First-principles data

Formula & Symmetry & Case & Functional & Remark & Maximum zone-center phonon frequency (no LO-TO splitting) [cm^-1] & experiment \\
\hline
Ag4HF3 & Pm-3m & - & PET-MAD-S 1.6+D3(BJ) (machine-learned potential) & without LO-TO splitting & 272 & - \\
SiSe2 & C2221 & - & DFT-r2SCAN & without LO-TO splitting & 459 & SiSe2 (bulk chain structure of edge-sharing tetrahedra, Ibam): highest zone-centre phonon 515 cm⁻¹ (Raman) \\
BaPdSiGe2 & I4mm & +3% biaxial (100) strain at constant perpendicular cell length & DFT-PBEsol & without LO-TO splitting & 251 & - \\
NaLiTa2S4 & P-3m1 & - & DFT (LDA) & without LO-TO splitting & 440 & - \\
Rb2CuAuC4 & Pmmm & 0.5 GPa & DFT-r2SCAN & without LO-TO splitting & 2043 & - \\
NaRa2O6Br & Fm-3m & -1.5% biaxial (001) strain at constant perpendicular cell length & DFT-HSE06 & without LO-TO splitting & 684 & - \\
hcp Ti & - & shear strain of +1.5% between the [11-20] and [1-100] directions & DFT-PBEsol & doubtful: differences from other cells or methods may come from unequal k-meshes, smearings or other settings; without LO-TO splitting & 193 & - \\
NiSnF6 & R-3 & -2% uniaxial strain along [0001] & vdW-DF-C09 & doubtful: it relaxed to a cell whose proportions differ from the given one's by over 8%; without LO-TO splitting & 544 & - \\